Computed values

According to GGA-PBEsol, ZrTiSiGe in Pmmm (+1% uniaxial strain along [001]) has a volume of 16.6 Å³/atom.

At the PET-OMat-S (machine-learned potential) level, Ru2AlNi in P2/m (at 5 GPa) shows a volume of 12.9 Å³/atom.

At the GGA-PBEsol level, PdNi7Si8 in Cm (-1% biaxial strain in the (001) plane) shows a volume of 12.1 Å³/atom.

At the GGA-PBEsol level, PtTe in Fm-3m shows a volume of 20.8 Å³/atom. Experimentally, PtTe (P63/mmc) has a volume of 19.93 Å³/atom (diffraction).

According to GGA-PBEsol, VNbO4 in Cmmm (+0.8% biaxial strain in the (001) plane) has a volume of 10.9 Å³/atom.

According to GGA-PBE, Na2H2OS in Pm has a volume of 15.2 Å³/atom.

According to GGA-PBEsol, LaAgW2O8 in C2/m (-1% biaxial strain in the (001) plane) has a volume of 13.5 Å³/atom.

According to PET-OMat-S (machine-learned potential), SnGe3Si2N8 in Pm (+1% biaxial strain in the (001) plane) has a volume of 12.7 Å³/atom.

According to r²SCAN, calcium-ferrite-type CaCo2O4 (-0.5% uniaxial strain along [100]) has a volume of 9.3 Å³/atom.

According to MACE-MPA-0+D3(BJ) (machine-learned potential), CaMg2PBi in P3m1 has a volume of 24.6 Å³/atom.

At the PBE+D3(BJ) level, ZrNI in R-3m (-0.5% biaxial strain in the (0001) plane) shows a volume of 20.5 Å³/atom.

At the SevenNet-0+D3(BJ) (machine-learned potential) level, paraelectric LiNbO3 in R-3c shows a volume of 10.9 Å³/atom. Experimentally, LiNbO3 (R-3c) has a volume of 10.29 Å³/atom (diffraction).

According to r²SCAN, dhcp Al has a volume of 15.9 Å³/atom. In the lab, Al (Fm-3m) shows a volume of 16.60 Å³/atom (diffraction).

According to r²SCAN+D3(BJ), cubic LaAlO3 in Pm-3m (-1.5% uniaxial strain along [110]) has a volume of 10.7 Å³/atom. In experiments on unstrained LaAlO3 (Pm-3m), the volume is 11.11 Å³/atom (diffraction).

According to r²SCAN, Cd4SSe2Te in Pm has a volume of 29.5 Å³/atom.

According to GGA-PBEsol, LaBrCl2 in Pm (+1.5% uniaxial strain along [100]) has a volume of 27.4 Å³/atom.

At the LDA+U level, Mg3ZnO4 in Pm-3m shows a volume of 9.1 Å³/atom.

At the r²SCAN level, FeSi-type RuGe shows a volume of 14.3 Å³/atom.

At the PET-MAD-S 1.6 (machine-learned potential) level, InGaAs2 in R-3m shows a volume of 20.9 Å³/atom.

According to PET-MAD-S 1.6 (machine-learned potential), Ta3Mo5 in Pmmm has a volume of 16.5 Å³/atom.

According to r²SCAN, Hg4SSeTe2 in P-42m has a volume of 31.6 Å³/atom.

At the PET-OMat-S (machine-learned potential) level, CdZn5S3Se3 in Cm (-1.5% biaxial strain in the (100) plane) shows a volume of 22.4 Å³/atom.

At the GGA-PBE level, Fe3Co2Ni in P2/m (+1% biaxial strain in the (100) plane) shows a volume of 11.6 Å³/atom.

At the PET-MAD-S 1.6 (machine-learned potential) level, Bi2InGaO6 in P-6m2 (at 6 GPa) shows a volume of 13.8 Å³/atom.